DFT results

Within HSE, rhombohedral Sn3MgS4 [R-3m] (lattice parameters set to MgPb3S4 values) is found to have a calculated bandgap energy of 0.2 eV.

Within r²SCAN, monoclinic HfTl2Cl4Br2 [C2/m] is found to have a volume per atom of 30 Å³/atom.

Within WC, Y3PdIn5 [P-62m] is found to have a calculated bandgap energy of 0.0 eV.

Within HSE06+D3(BJ), orthorhombic MoV2S8 [Cmm2] is found to have a calculated bandgap energy of 0.0 eV.

N2O [Pnma] was studied in mTASK (remark: doubtful), where its directionally averaged hole effective mass (harmonic mean) equals 4.182 m₀.

p-chloranil (C6Cl4O2) was studied in SevenNet-l3i5+D3(BJ) (machine-learned potential), where its volume per atom equals 17 Å³/atom. As measured, C6Cl4O2 (P21/c) has a volume of 17.01 Å³/atom (100 K, diffraction).

Within HSE, tetragonal CrBaS2 [P4/nmm] (-1.5% biaxial strain parallel to (001)) is found to have a total magnetic moment per atom of 1.0 μ_B/atom.

tetragonal WCo2Si3 [P-4m2] was studied in MACE-MPA-0 (machine-learned potential), where its polycrystalline shear modulus in the Voigt-Reuss-Hill approximation equals 75.75 GPa, its VRH Young's modulus equals 201.3 GPa, its elastic stiffness coefficient c11 equals 295.3 GPa, its elastic stiffness coefficient c12 equals 108.9 GPa, its elastic stiffness coefficient c13 equals 164.7 GPa and its elastic stiffness coefficient c33 equals 313.6 GPa.

Within Stillinger-Weber (force field), monoclinic HgCd3S2Te2 [Pm] is found to have a volume per atom of 29 Å³/atom.

cubic FeMnSi2 [Fm-3m] was studied in PET-OMat-S (machine-learned potential), where its incompressibility equals 222 GPa.

rhombohedral Zn4CdSe4Te [R3m] was studied in PET-OMat-S (machine-learned potential), where its elastic stiffness coefficient c44 equals 16.76 GPa, its isotropic Poisson ratio (VRH) equals 0.315, its polycrystalline longitudinal elastic wave velocity v_l equals 3.780 km s⁻¹, its polycrystalline transverse sound velocity equals 1.962 km s⁻¹ and its elastic-constant Debye temperature T_D equals 221.0 K.

cubic BaNaP [F-43m] was studied in LDA (remark: doubtful), where its directionally averaged hole effective mass (harmonic mean) equals 1.174 m₀.

Within r2SCAN+D3(BJ), C7H11NO5 [P-1] (+1% uniaxial strain along [010]) is found to have a volume per atom of 9 Å³/atom. When unstrained C7H11NO5 (P-1) is measured, the volume is 9.05 Å³/atom (295 K, diffraction).

Cs2LiGaF6 [Fm-3m] was studied in DD-r2SCANH, where its calculated bandgap energy equals 11.3 eV.

Sn4S4SeTe3 [P3m1] was studied in LDA, where its average DOS within approximately ±0.4 eV of the Fermi level equals 0.307 states/eV per atom.

Within r²SCAN, monoclinic Hg5Zn3Se4Te4 [Cm] (P1 ordering, 58% unlike pairs) is found to have a calculated bandgap energy of 0.0 eV.